Simulation summary

## Hf3NbO8 (Pm-3m, no. 221)
LDA (VWN) results
remark: doubtful: the average over energy may be far from the value at the Fermi level itself, and can even change the other way
electronic DOS in a window of about ±0.4 eV centered on the Fermi energy: 0.326 states/eV per atom

## Zr3HfO8 (P-43m, no. 215)
PBEsol+U results
remark: doubtful
directionally averaged hole effective mass (harmonic mean): 2.542 m0

## HfZrMo2O8 (C222, no. 21)
DFT-HSE06 results
net spin moment: 0.33 μB per atom

## GaAlAsSb (P3m1), -2% biaxial strain in the (0001) plane
SCAN results
calculated direct gap Eg,dir: 0.835 eV

## Ga2Al2SbPAs2 (Aem2, no. 39)
DFT-PBEsol results
volume: 23.5 Å3/atom

## cubic tungstia, biaxially strained by -1% in the (001) plane
DFT-PBE results
volume: 13.8 Å3/atom
experimental value: unstrained WO3 (P21/c): volume 13.22 Å³/atom (diffraction)

## Ti3V3C2N4 (C2/m, no. 12), biaxially strained by -1.2% in the (001) plane
DFT-PBE results
longest Ti bond length in the first coordination shell: 2.190 Å
(001) out-of-plane strain: 0.665 %

## Hf2Ti3N5 (R-3m, no. 166)
DFT-PBEsol results
lattice parameter a: 3.075 Å
c-axis lattice parameter: 37.23 Å
crystallographic density Dx: 9.320 g/cc
⟨dNN⟩: 2.153 Å
minimum first-shell coordination distance d_min of Ti: 2.119 Å
longest Ti bond length in the first coordination shell: 2.164 Å

## TaWRu3Co3 (P4mm), +0.75% biaxial strain in the (001) plane
revTPSS results
volume: 12.9 Å3/atom

## W2PtNi (Pmmm, no. 47), biaxially strained by +1% in the (001) plane
EAM (force field) results
remark: without LO-TO splitting
top zone-centre optical mode: 204 cm⁻¹

## Ruddlesden-Popper distrontium stannate (I4/mmm, no. 139), biaxially strained by -1.6% in the (110) plane
mBJ results
conduction-band effective mass: 0.45 m0

## L12 Au3Ag
revPBE results
calculated energy band gap: 0.00 eV

## InGaPI (P4mm, no. 99)
DFT (LDA) results
volume: 25.7 Å3/atom

## GdAlO3 (Pm-3m)
DFT-PBEsol results
net spin moment: 1.40 μB per atom

## Cd2Zn2S3Se (P3m1, no. 156)
Stillinger-Weber (force field) results
volume: 22.9 Å3/atom

## CsCrF4 (P-62m, no. 189)
PBE+U results
lattice parameter a: 9.834 Å
c-axis lattice parameter: 3.966 Å
experimental value: a = 9.619, c = 3.847 Å (powder, 298 K, X-ray Rietveld)

## monoclinic yttrium sesquioxide
DFT-HSE06 results
calculated energy band gap: 5.65 eV
experimental value: Y2O3 (Ia-3): band gap 5.6 eV (approximate)

## CsCl-type MgPd (Pm-3m, no. 221), +1% strain applied along the [001] axis
EAM (force field) results
elastic strain energy: -0.081 meV/atom
uniaxial tensile stress (negative in compression): -0.149 GPa

## TaGeSi (Cm, no. 8), lattice parameters set to WGeSi values
PW91 results
electronic DOS in a window of about ±0.2 eV centered on the Fermi energy: 0.243 states/eV per atom

## HfNbSi2 (Pmmm)
r²SCAN+rVV10 results
electronic DOS in a window of about ±0.2 eV centered on the Fermi energy: 0.497 states/eV per atom
average Fermi velocity: 5.754 10⁵ m/s

## aluminium monoselenide, free-standing 2D crystal
DFT (LDA) results
directionally averaged hole effective mass (harmonic mean): 0.728 m0

## bcc nickel
DFT (LDA) results
net spin moment: 0.35 μB per atom
experimental value: Ni (bcc, Im-3m): saturation moment per atom 0.52 μB (film, grown on GaAs(100), thickness up to 3.5 nm)

## Sr2HfSnO6 (P4/mmm, no. 123)
DFT-PBE results
volume: 14.2 Å3/atom

## ScAlN2 (P3m1, no. 156)
BLYP results
remark: doubtful: it includes the strain energy of another functional's geometry
formation energy per atom: -1.80 eV/atom